Simulation summary

Cs2MgGe3Se8 (space group No. 19)
functional: r²SCAN+D3
volume: 31.0 A^3/atom
observed: volume 30.95 Å³/atom (293 K, diffraction)

Tl3TaS4 (space group I-43m)
functional: HSE06
calculated band gap: 3.29 eV
observed: band gap 2.7 eV (optical absorption edge)

LiN3 (space group C2/m)
functional: BEEF-vdW
calculated min. direct gap: 4.26 eV

Cd4As2Br3 (space group Pa-3)
functional: BEEF-vdW
enthalpy of formation: -0.54 eV atom⁻¹

cotunnite-type SnCl2 (space group No. 62)
functional: vdW-DF2
calculated min. direct gap: 3.26 eV
observed: band gap 3.9 eV (300 K, diffuse reflectance)

bismuthinite (Bi2S3) (space group No. 62)
functional: PBEsol
highest Γ-point phonon frequency including LO-TO splitting: 289 cm-1

delafossite CuFeO2 (space group R-3m)
functional: r²SCAN+rVV10
Fe spin moment: 3.85 μB
observed: ordered moment 4.4 μB (delafosite, for Fe)

orthorhombic CaH2
functional: rev-vdW-DF2
unit-cell parameter a: 5.850 Å
unit cell dimension b: 3.539 Å
c-axis lattice parameter: 6.733 Å
observed: a = 5.925, b = 3.581, c = 6.776 Å (diffraction, on the paper's own axes)

Cu2Sb (space group No. 129)
functional: RPBE
unit-cell parameter a: 4.088 Å
c-axis lattice parameter: 6.182 Å
observed: a = 4, c = 6.103 Å (C38 type, tetragonal, X-ray diffraction)

In2Te3 (space group No. 44)
functional: rVV10
unit-cell parameter a: 4.458 Å
unit cell dimension b: 13.350 Å
c-axis lattice parameter: 6.286 Å

Heusler LiPd2Ge
functional: LDA
unit-cell parameter a: 5.926 Å
observed: a = 6.008 Å (Heusler L21, 300 K, powder XRD)

Co2MnSn (space group Fm-3m)
functional: PBE0
enthalpy of formation: -0.16 eV atom⁻¹
observed: formation enthalpy -0.162 eV per atom (give or take 0.029, at 298 K, by direct synthesis calorimetry)